Formula & Space group & Case & Method & Remark & Result & experimental value \\
\hline
HfO₆Pb₂Ti & P4/mmm, no. 123 & - & DFT-PBE & doubtful & average electron effective mass 0.74 m0 & - \\
alpha-silicon nitride & - & - & DFT-r2SCAN & - & mean atomic volume 10.4 Å³ per atom & volume 10.49 Å³/atom (diffraction) \\
LiO₃W & R-3c, no. 167 & - & SevenNet-l3i5 (machine-learned potential) & - & minimum optical phonon frequency ω_min at the Γ point (imaginary modes negative) -264.4 1/cm & - \\
Al₂GaN₄Y & C2/m, no. 12 & +1% [100] uniaxial strain, lateral dimensions fixed & PET-MAD-S 1.6 (machine-learned potential) & - & elastic strain energy 1.425 meV/atom; uniaxial stress σ (positive in tension) 4.477 GPa & - \\